compound, space group, system, functional, remark, result, experimental value
Ag5Cu6Al, "Cm, no. 8", "neutral missing Cu atom (VCu) (site 5 of 6), 36-atom simulation cell, with respect to the elemental phases", PET-OMAD-S (machine-learned potential), -, defect formation energy 0.83 eV, -
InGaSe2, "Pmma, no. 51", -, r2SCAN+D4, doubtful: it includes the strain energy of another functional's geometry, heat of formation -0.65 eV atom⁻¹, -
BaCaRh6Ge4, "P6/mmm, no. 191", -, HSE06 hybrid DFT, -, largest normal-mode wavenumber at the simulation cell's Brillouin-zone center 305.9 cm⁻¹, -
Sr4Ni3PdIn4, "Pm, no. 6", -, r2SCAN meta-GGA, -, "electronic density of states near the Fermi level (within about 0.4 eV) 0.612 states/eV per atom; E_mix (ref. SrPdIn and SrNiIn, both Pnma) 0.533 meV per atom", -
AuCu2Sn4, -, "film, in (0001) orientation,, ca. 9 Å thick, in the ordered crystal's own setting, outermost Sn sites occupied by In", r2SCAN meta-GGA, doubtful, E_vac − EF 3.86 eV, -
BeO, F-43m, "(110) surface, 13.4 Å film", r2SCAN meta-GGA, -, E_surf 1.66 J m⁻², -
cubic Si3N4, -, "Pd on the Si site (PdSi) (6-fold site), 16.7% Pd doping", HSE06 hybrid DFT, -, theoretical largest energy gap near the Fermi level 2.483 eV; theoretical HOMO-LUMO gap 2.483 eV, "undoped Si3N4 (Fd-3m): band gap 4.85 eV (powder, soft X-ray emission and absorption)"
CaFeGaO4, "Cmcm, no. 63", "Co on the Fe site (CoFe), 1 out of 6", r2SCAN+rVV10, -, total spin moment per cell 1 μ_B; maximum local spin moment 3.825 μ_B, -
(11-20)-oriented SrSnTeO6 surface, "P312, no. 149", 10.7-Å-thick slab, SCAN, doubtful: it includes the strain energy of another functional's geometry, E_surf 1.38 J m⁻², -
TaW3Mo2N6, P3m1, "neutral N vacancy (site 6 of 6), 48-atom cell", r2SCAN+D3(BJ), -, electronic density of states near the Fermi level (within about 0.4 eV) 0.583 states/eV per atom, -
(100)-oriented RbCa2Cl5 surface, "Immm, no. 71", 4.2-Å-thick slab, r2SCAN meta-GGA, -, ionization potential (IP) 7.00 eV, -
MgNb2C, "Cm, no. 8", -, HSE06 hybrid DFT, -, volume 15.8 Å³/atom, -
half-Heusler ZrNiGe, "F-43m, no. 216", -, MACE-MPA-0 (machine-learned potential), -, longitudinal sound velocity vl (polycrystalline) 5.886 km/s; transverse wave speed cT in a polycrystalline solid 3.165 km/s; ΘD (elastic) 408.5 K, -
(010)-oriented TiGeN2O surface, "Cc, no. 9", 6.0-Å-thick slab, DFT (PBEsol), -, electron affinity 3.44 eV, -
Nb4SeS7, "P3m1, no. 156", -, GFN1-xTB (tight binding), doubtful: it relaxed to a cell whose proportions differ from the given one's by over 8%, theoretical band gap 0.00 eV, -
(100)-oriented SrScPd2Al surface, "I-4m2, no. 119", 4.3-Å-thick slab, DFT (PBEsol), -, electronic density of states near the Fermi level (within about 0.2 eV) 0.825 states/eV per atom, -